First-principles data

When the (101) face of PtTe (platinum telluride) (No. 131) (d<sub>slab</sub> = 10.2 Å) is calculated with HSE, the calculated band gap is 0.47 eV. Measurements on bulk PtTe (orthorhombic) find a band gap of 0 eV (a metal, no gap). We ran vdW-DF3-opt2 on Cu<sub>2</sub>HfS<sub>2</sub>Se (No. 12) and found that its calculated band gap is 0.81 eV. We ran r²SCAN on the (010) face of V-Mo compound V<sub>3</sub>Mo (No. 71) (d<sub>slab</sub> = 12.8 Å) and found that its calculated band gap is 0.00 eV. When the (11-20) surface of SnGe4SSe4 (R3m) (3.9 Å film) is calculated with GW (G₀W₀@r²SCAN), the calculated band gap is 2.31 eV. We ran HSE on the (11-20) face of Ru-Co-Ni compound Ru<sub>2</sub>CoNi (No. 187) (d<sub>slab</sub> = 6.5 Å) and found that its calculated band gap is 0.00 eV. When the (110) surface of Fr3IrF6 (Fm-3m) (13.6 Å film) is calculated with HSE (remark: doubtful: the cells may differ in a second way, such as a distortion that only some of them made, so their differences needn't come from the stated change), the calculated band gap is 2.99 eV. We ran HSE on a thin film exposing the (001) face of Ca<sub>4</sub>Sn<sub>2</sub>N (calcium tin nitride) (≈7-Å-thick layer with the outermost Ca substituted by Sr, indices in the ordered crystal's lattice basis) and found that its calculated band gap is 0.00 eV. We ran r²SCANh on Ga<sub>4</sub>Al<sub>2</sub>AsSb<sub>5</sub> (No. 5) and found that its calculated band gap is 1.25 eV. When the (101) face of PtGaSi (platinum gallium silicide) (No. 129) (d<sub>slab</sub> = 10.1 Å) is calculated with HISS, the calculated band gap is 0.00 eV. When the (100) face of Ca<sub>2</sub>CdAs<sub>2</sub> (calcium cadmium arsenide) (No. 36) (d<sub>slab</sub> = 8.6 Å) is calculated with r²SCAN, the calculated band gap is 0.91 eV. As measured, bulk Ca2CdAs2 (Cmc21) has a band gap of 1.0 eV (UV/vis absorption). When Ga8Al2N4As3P3 (Pm) is calculated with r²SCAN, the calculated band gap is 0.00 eV. We ran HSE on the (10-10) face of Y-Rh-In-Al compound Y<sub>3</sub>RhIn<sub>2</sub>Al<sub>3</sub> (No. 189) (d<sub>slab</sub> = 6.2 Å) and found that its calculated band gap is 0.00 eV.